At the PBEsol level, Heusler Ni₂MnSn (space group Fm-3m, cubic) (-0.8% biaxial strain parallel to (111)) shows an electronic density of states near the Fermi level (within about 0.2 eV) of 0.656 states/eV per atom, a ⟨vF⟩ of 4.337 10⁵ m/s, a degree of spin polarisation around EF of -28.54 %, a max. atomic spin moment ms of 3.334 μ_B, a strain-induced change in total energy of 1.815 meV atom⁻¹ and a mean in-plane stress (negative in compression) of -2.602 GPa.
At the r2SCAN level, palladium silicide (Pd₂Si) (space group P6₃/mmc, hexagonal) (pressure: 10 GPa) shows an electronic density of states near the Fermi level (within about 0.2 eV) of 0.406 states/eV per atom.
At the WC level, the Ag-Al compound AgAl (space group P-6m2, hexagonal) (+0.8% biaxial strain parallel to (0001)) shows an electronic density of states near the Fermi level (within about 0.2 eV) of 0.242 states/eV per atom and a ⟨vF⟩ of 9.652 10⁵ m/s.
According to r2SCAN, zirconium titanium indium carbide (ZrTiInC) (space group P-6m2, hexagonal) has an electronic density of states near the Fermi level (within about 0.2 eV) of 0.277 states/eV per atom.
At the r2SCAN level, Ti3MoN2 (space group Imm2) (+0.75% uniaxial strain along [010]) shows an electronic density of states near the Fermi level (within about 0.2 eV) of 0.692 states/eV per atom.
According to PBE+SOC, MnP-type PdGe (-2.25% [001] uniaxial strain) (remark: doubtful: the k-mesh, or the interpolation on it, may be too coarse) has an electronic density of states near the Fermi level (within about 0.2 eV) of 0.247 states/eV per atom.
According to SCAN, the Cr-In compound Cr₂In (space group I4/mmm, tetragonal) (+1.8% shear deformation between [100] and [001]) has an electronic density of states near the Fermi level (within about 0.2 eV) of 0.728 states/eV per atom and a ⟨vF⟩ of 3.613 10⁵ m/s.
According to PBEsol, the Al-Co compound Al₃Co (space group Pm-3m, cubic) has an electronic density of states near the Fermi level (within about 0.2 eV) of 0.367 states/eV per atom, a polycrystalline shear modulus in the Voigt-Reuss-Hill approximation of 65.92 GPa, a Young's modulus (Voigt–Reuss–Hill average) of 170.4 GPa, a C11 of 215.9 GPa, a C12 of 97.75 GPa and a C44 of 70.92 GPa.
At the PBEsol level, nickel germanide (Ni₂Ge) (space group P6₃/mmc, hexagonal) (pressure: 3 GPa) shows an electronic density of states near the Fermi level (within about 0.2 eV) of 0.587 states/eV per atom.
At the RPBE+SOC level, the Nb-Mo-Pt-Al compound Nb₃Mo₃PtAl (space group R3, rhombohedral) shows an electronic density of states near the Fermi level (within about 0.2 eV) of 1.188 states/eV per atom.
Experiment gives Ni0.5Pt0.5 (alloy, Fm-3m) at ambient pressure an ordered moment of 0.28 μB (for Ni, magnetic diffuse neutron scattering). At the r2SCAN level, NiPt (space group R-3m) (at 1.5 GPa) shows an electronic density of states near the Fermi level (within about 0.2 eV) of 0.678 states/eV per atom, a ⟨vF⟩ of 5.253 10⁵ m/s, a degree of spin polarisation around EF of -49.67 % and a max. atomic spin moment ms of 0.934 μ_B.
At the PBE level, zirconium niobium carbide (Zr₃NbC₄) (space group R-3m, rhombohedral) (+1% biaxial strain parallel to (0001)) shows an electronic density of states near the Fermi level (within about 0.2 eV) of 0.275 states/eV per atom, a strain-induced change in total energy of 3.838 meV atom⁻¹ and a mean in-plane stress (negative in compression) of 4.953 GPa.
At the revTPSS level, Zn₃SiTe (space group Pmmm, orthorhombic) shows an electronic density of states near the Fermi level (within about 0.2 eV) of 0.268 states/eV per atom.
At the PBEsol level, the Ag-Cu-Al compound AgCu₂Al₃ (space group P4/mmm, tetragonal) (constrained to the CoCu₂Al₃ lattice) shows an electronic density of states near the Fermi level (within about 0.2 eV) of 0.278 states/eV per atom.
When Ni3Fe (phase not stated) is measured, the ordered moment is 2.97 μB (for Fe, ordered alloy, order about 0.9 assumed, neutron diffraction). According to PBE, Ni3Fe (space group Pmmn) has an electronic density of states near the Fermi level (within about 0.2 eV) of 0.844 states/eV per atom, a degree of spin polarisation around EF of -61.76 % and a max. atomic spin moment ms of 2.717 μ_B.
According to LDA, tantalum niobium nitride (TaNbN₂) (space group P-6m2, hexagonal) (remark: doubtful) has an electronic density of states near the Fermi level (within about 0.2 eV) of 0.077 states/eV per atom.
At the PBE level, gallium niobium zirconium hydride (GaNbZr₂H₆) (space group Amm2, orthorhombic) (pressure: 1.5 GPa) shows an electronic density of states near the Fermi level (within about 0.2 eV) of 0.369 states/eV per atom.
At the WC level, the Pd-Ni-Ag-In compound PdNiAgIn₂ (space group P3m1, trigonal) shows an electronic density of states near the Fermi level (within about 0.2 eV) of 0.516 states/eV per atom.
According to GFN1-xTB (tight binding), SiGe (space group P6₃/mmc, hexagonal) has an electronic density of states near the Fermi level (within about 0.2 eV) of 0.469 states/eV per atom, a ⟨vF⟩ of 6.433 10⁵ m/s and an energy difference ΔE with respect to the P3m1 phase of 370.6 meV atom⁻¹.
At the PBE level, Ni2GeSi (space group Pmm2) (+1.6% uniaxial strain along [100]) shows an electronic density of states near the Fermi level (within about 0.2 eV) of 0.321 states/eV per atom, a ⟨vF⟩ of 5.693 10⁵ m/s, a strain-induced change in total energy of 0.409 meV atom⁻¹ and a uniaxial stress σ (positive in tension) of 0.770 GPa.
At the PBEsol level, MoSi2-type Hf₂Cu (space group I4/mmm, tetragonal) (+2.4% strain along [001], no Poisson relaxation) shows an electronic density of states near the Fermi level (within about 0.2 eV) of 0.499 states/eV per atom, a ⟨vF⟩ of 4.066 10⁵ m/s, a strain-induced change in total energy of 5.362 meV atom⁻¹ and a uniaxial stress σ (positive in tension) of 4.113 GPa.
At the PBE level, AuO2 (space group P42/mnm) shows an electronic density of states near the Fermi level (within about 0.2 eV) of 0.302 states/eV per atom.
According to revPBE, rock-salt HfC (space group Fm-3m, cubic) has an electronic density of states near the Fermi level (within about 0.2 eV) of 0.141 states/eV per atom.
At the MS2 level, a free-standing 2D crystal of niobium molybdenum sulfide (NbMoS₄) (strained -2% along both in-plane axes) shows an electronic density of states near the Fermi level (within about 0.2 eV) of 0.480 states/eV per atom.
According to LAK, tantalum hafnium silicide (Ta₂HfSi₆) (space group C222, orthorhombic) (constrained to the Ta₂VSi₆ lattice) has an electronic density of states near the Fermi level (within about 0.2 eV) of 0.181 states/eV per atom.
According to PBE, the W-Mo compound W₂Mo₃ (space group R-3m, rhombohedral) (pressure: 2.5 GPa) has an electronic density of states near the Fermi level (within about 0.2 eV) of 0.766 states/eV per atom.
According to PBE, the Cu-Al compound CuAl₅ (space group P4/mmm, tetragonal) has an electronic density of states near the Fermi level (within about 0.2 eV) of 0.373 states/eV per atom, a direction-averaged Drude plasma frequency of 10.07 eV, an ab-plane unscreened plasma frequency of 10.50 eV, a ħω_p,c of 9.137 eV, a ρ0λ averaged over transport directions of 6.298 10⁻¹⁶ Ω m² and a basal-plane ρλ of 5.894 10⁻¹⁶ Ω m².
According to optB88-vdW, the Ru-Co compound RuCo (space group Cmmm, orthorhombic) has an electronic density of states near the Fermi level (within about 0.2 eV) of 1.664 states/eV per atom, a ⟨vF⟩ of 3.262 10⁵ m/s, a degree of spin polarisation around EF of -22.55 % and a max. atomic spin moment ms of 1.619 μ_B.
According to PBE, scandium strontium vanadium oxide (ScSr₂VO₆) (space group P4/mmm, tetragonal) (pressure: 6 GPa) has an electronic density of states near the Fermi level (within about 0.2 eV) of 0.126 states/eV per atom.
At the PBEsol level, the Pt-Fe-Co compound Pt₃Fe₃Co₂ (space group P-4m2, tetragonal) (constrained to the Mn₃Fe₃Co₂ lattice) shows an electronic density of states near the Fermi level (within about 0.2 eV) of 1.314 states/eV per atom, a degree of spin polarisation around EF of -34.26 % and a max. atomic spin moment ms of 2.358 μ_B.
At the r2SCAN level, barium phosphide (Ba₃P) (space group P6₃/mcm, hexagonal) (pressure: 2 GPa) shows an electronic density of states near the Fermi level (within about 0.2 eV) of 1.173 states/eV per atom.
According to PBE, hcp Cu (+2.4% biaxial strain parallel to (11-20)) has an electronic density of states near the Fermi level (within about 0.2 eV) of 0.329 states/eV per atom, a ⟨vF⟩ of 9.595 10⁵ m/s and a mean in-plane stress (negative in compression) of 4.723 GPa.